First-principles data

Compound; Symmetry; Method; Average volume per atom [Å3/atom]; measured
Ba3In2Sn2; Immm, orthorhombic; r2SCAN; 38.5; -
monolithium phosphate (LiH2PO4); P21, monoclinic; r2SCAN; 9.5; LiH2PO4 (Pna21): volume = 10.29 Å³/atom (diffraction)
Li8Ta2S9; P-1; r2SCAN; 21.7; -
Fe3Rh7; Cmmm, orthorhombic; r2SCAN; 13.4; -
Fe(OH)Cl2·H2O; P-1, triclinic; r2SCAN+rVV10; 13.4; -
WTc2Si; Fm-3m, cubic; rev-vdW-DF2; 14.1; -
Na2CrCl4; C2/m, monoclinic; r2SCAN+rVV10; 23.5; Na2CrCl4 (P21/c): volume = 22.69 Å³/atom (diffraction)
CuMn2S4; Fd-3m; r2SCAN; 17.3; -
Ni2AlSi; Fm-3m, cubic; r2SCAN; 11.2; -
Co3Al3Cr2O12; R3, rhombohedral; r2SCAN; 8.8; -
GeS2Br6F6; P-1, triclinic; r2SCAN+D4; 24.7; -
ScPtCu; Pmma; r2SCAN; 16.5; -
Mn3Ge2O8; C2; r2SCAN+U; 10.7; -
Heusler Co2TiSn; Fm-3m; PBE; 14.1; volume = 13.96 Å³/atom (diffraction)
ZrRu2S4; Fd-3m, cubic; PBE; 18.9; -
manganese(II) hydride (MnH2); I4/mmm, tetragonal; r2SCAN; 6.2; -
Li3FeO4; Cmmm, orthorhombic; r2SCAN+U; 8.1; -
YCd2; P4/nmm, tetragonal; r2SCAN; 23.8; YCd2 (P-3m1): volume = 24.09 Å³/atom (diffraction)
LiGe2N3; Cc, monoclinic; r2SCAN; 10.9; -
Rb2Sn2O3; R-3m, rhombohedral; r2SCAN; 23.3; volume = 23.07 Å³/atom (diffraction)
cubic zinc telluride; -; PBEsol; 27.9; volume = 28.08 Å³/atom (diffraction)
Ca3Mg3Sb4; R3m; r2SCAN; 29.5; -
copper tantalum sulfide (Cu3TaS4); I-42m, tetragonal; r2SCAN; 18.7; -
TiOsP; P-62m, hexagonal; r2SCAN+rVV10; 13.7; -
SrB2OF6; C2/c, monoclinic; PBE; 12.3; -
sodium yttrium double carbonate (NaY(CO3)2); P222, orthorhombic; r2SCAN; 16.4; -
CsCrP; P21/m, monoclinic; r2SCAN+rVV10; 35.7; -
L21 Ni2ZrGa; -; PBE; 14.3; volume = 14.21 Å³/atom (diffraction)
Sc3Rh5In2; R-3m, rhombohedral; r2SCAN; 16.4; -
BaCu3H5; I4/mcm, tetragonal; r2SCAN; 12.5; -
Cs2Co2O5; P63; r2SCAN+U; 23.1; -
CaMgAl4; P63mc; r2SCAN; 19.9; -